Simulation summary

Ta2Co (I4/mcm) by DFT-r2SCAN => mean atomic volume 15.3 Å³/atom; vs lab value: volume 15.49 Å³/atom (diffraction)
Ti5Tl (R32) by r2SCAN, from the optical spectrum => intraband plasma frequency 2.05 eV
La2Mg6Sn3 (P-62m) by DFT-r2SCAN => bulk modulus K 49 GPa
MgHfN2 (I41/amd) by evGW0 => calculated energy gap 2.01 eV
orthorhombic CaPbO3 by DFT-r2SCAN (remark: without LO-TO splitting) => highest Γ-point phonon frequency 601 cm⁻¹
LuFe2ScO6 (P3) by DFT-r2SCAN => Λ at κ_cum/κL = 0.5 (r2SCAN phonon BTE, 300 K) 105.6 nm, r2SCAN BTE 4ph share of heat-carrying phonon scattering at T = 300 K 3.9 %
Ca3NbO6 (Cmc21) by DFT-r2SCAN => largest local moment 0.43 μB, saturation magnetization 0.00 T, energy advantage of parallel spin alignment over the best alternative arrangement -12 meV per magnetic atom
Sr6Sb3O (Cmc21) by r2SCAN+rVV10 => modulus of elasticity in shear 12 GPa, E 32 GPa